Calculations on half-Heusler TiCoSb in F-43m (+2.4% biaxial strain in the (001) plane) with PET-OMAD-S (machine-learned potential) yield a mean lattice thermal conductivity at 300 K of 15.80 W/(m K), a lattice thermal conductivity across the c axis at 300 K of 15.11 W/(m K), a lattice thermal conductivity along the c axis at 300 K of 17.18 W/(m K) and a mean lattice thermal conductivity at 300 K with a single isotope of each element of 16.12 W/(m K). Experimentally, unstrained TiCoSb (F-43m) has a thermal conductivity of 25 W/(m K) (300 K) and a thermal conductivity of 19 W/(m K) (polycrystal, 295 K). Experimentally, unstrained TiCoSb (half-Heusler, F-43m) has a thermal conductivity of 8.07 W/(m K) (300 K, lattice part, electronic part subtracted by Wiedemann-Franz law).